With DFT-r2SCAN, we obtain for InTe-I ([001], [100] shear strain component = +6.75%) an average nearest-neighbor distance of 3.003 Å, a smallest first-neighbour distance of indium of 2.826 Å and a maximum first-shell In–neighbour separation r_max of 3.758 Å.

Calculations on Al2As2InP (Imm2, No. 44) (-1.2% (010) biaxial strain) with PET-MAD-S 1.6 (machine-learned potential) yield a V/N of 23.4 A^3/atom.

With rev-vdW-DF2, we obtain for NbTe4W (Cm, No. 8) a density of 8.435 g/cm^3, an average nearest-neighbor distance of 2.746 Å, a unit cell dimension a of 13.86 Å, a lattice parameter b of 3.621 Å, a c of 6.250 Å and a lattice angle β of the conventional cell of 98.80 degrees.

With SevenNet-0 (machine-learned potential), we obtain for NbO5Ta (Pm, No. 6) a V/N of 14.3 A^3/atom.

Calculations on Hg4S3Te3Zn2 (P3m1, No. 156) with Stillinger-Weber (force field) yield an arithmetic mean of the Voigt and Reuss shear moduli of 17.91 GPa, a Young's modulus E in the Hill approximation of 49.25 GPa, an elastic modulus C11 of 89.80 GPa, an elastic modulus C12 of 53.70 GPa, an elastic modulus C13 of 51.90 GPa and an elastic modulus C33 of 96.69 GPa.

With SCAN, we obtain for WMoIrPt (Pmm2) (-1% uniaxial strain along [001]) a calculated band gap E_g of 0.00 eV.

Calculations on Ba4Bi3 (I-43d) (-1.5% biaxial strain in the (111) plane) with DFT-r2SCAN yield a unit cell dimension a of 10.62 Å, a density of 6.534 g/cm^3, an average nearest-neighbor distance of 3.551 Å, a smallest first-neighbour distance of barium of 3.550 Å, a maximum first-shell Ba–neighbour separation r_max of 4.074 Å and a lattice strain perpendicular to the (111) planes of 1.483 %. Experimentally, unstrained Ba4Bi3 (I-43d) has a = 10.55 Å (single crystal, single-crystal X-ray diffraction).

Calculations on NZr (P63/mmc, No. 194) with DFT-r2SCAN yield a V/N of 12.1 A^3/atom. As measured, NZr (Fm-3m) has a volume of 11.99 Å³/atom (diffraction).

Calculations on InGaTeSe (Ima2) (+2% uniaxial strain along [100]) with HSE03 (remark: doubtful: the gap is so narrow that the bands may be crossed or inverted) yield a calculated lowest direct band-gap energy E_dir of 0.113 eV.

With rev-vdW-DF2, we obtain for AsGePPb (R3m, No. 160) a density of 6.519 g/cm^3, an average nearest-neighbor distance of 2.515 Å, a unit cell dimension a of 3.516 Å, a c of 27.54 Å and a mean Ge-site bond distance (CN = 4) of 2.363 Å.

With DFT-PBE, we obtain for rock salt AgCl (at 4 gigapascals) a V/N of 20.6 A^3/atom. When AgCl (Fm-3m) at ambient pressure is measured, the volume is 21.33 Å³/atom (diffraction).

With PBE+U, we obtain for delafossite AlCuO2 (R-3m, No. 166) (remark: doubtful: it includes the strain energy of another functional's geometry) a total-energy difference E − E_P3m1 of -402.3 meV/atom.

Calculations on AsK3 (Fm-3m, No. 225) (+2% (110) biaxial strain, out-of-plane dimension fixed) with DFT (LDA) yield a strain energy of 3.264 meV/atom and a mean in-plane normal stress in the tension-positive convention of 0.827 GPa.

Calculations on rock salt HNi with DFT-PBE yield a compression modulus of 198 GPa. Experimentally, it has a bulk modulus of 191 GPa (gamma2, fcc metal lattice with octahedral H (rocksalt), powder, 300 K, x-ray diffraction equation of state).

Calculations on Ca3SSn (Pm-3m, No. 221) with PET-OMAD-S (machine-learned potential) yield a compression modulus of 42 GPa.

Calculations on Rh2O3(II)-type In2O3 (-1.2% uniaxial deformation along [001]) with DFT-PBEsol yield a V/N of 12.3 A^3/atom. Experiment gives unstrained In2O3 (R-3c) a volume of 12.61 Å³/atom (diffraction).

With DFT-PBE, we obtain for AsO4Ta (Cmcm, No. 63) a density of 6.353 g/cm^3, an average nearest-neighbor distance of 1.894 Å, a unit cell dimension a of 7.154 Å, a lattice parameter b of 7.528 Å, a c of 6.209 Å and a mean Ta-site bond distance (CN = 6) of 2.012 Å.

Calculations on AsKMg (P4/nmm, No. 129) (+3% (100) biaxial strain) with DFT-PBE (remark: without LO-TO splitting) yield a highest optical phonon frequency at Γ of 282 cm^-1.

With optB88-vdW, we obtain for Ni (Fm-3m) a net spin moment of 0.62 Bohr magnetons per atom. When it is measured, the saturation moment per atom is 0.62 μB (0 K).

With RPBE, we obtain for GeSi (C2/c, No. 15) a formation energy of 0.02 eV atom⁻¹.

Calculations on CaNa3Se4Y (P-43m, No. 215) with PET-OMat-S (machine-learned potential) (remark: without LO-TO splitting) yield a highest optical phonon frequency at Γ of 254 cm^-1.

With DFT-PBEsol, we obtain for LaLuRu6Si4 (P6/mmm, No. 191) (remark: doubtful) a density of electronic states g(E) within roughly 0.4 eV on either side of the Fermi level of 0.819 states/eV per atom.

With PBE+D3(BJ), we obtain for MoS2Se2W (P3m1, No. 156) (+2% (0001) biaxial strain, out-of-plane dimension fixed) an average nearest-neighbor distance of 2.462 Å, a smallest first-neighbour distance of molybdenum of 2.421 Å and a maximum first-shell Mo–neighbour separation r_max of 2.536 Å.

Calculations on AlGa2P3 (P3m1, No. 156) (+1% (0001) biaxial strain) with CHGNet 0.3.0 (machine-learned potential) (remark: without LO-TO splitting) yield a highest optical phonon frequency at Γ of 265 cm^-1.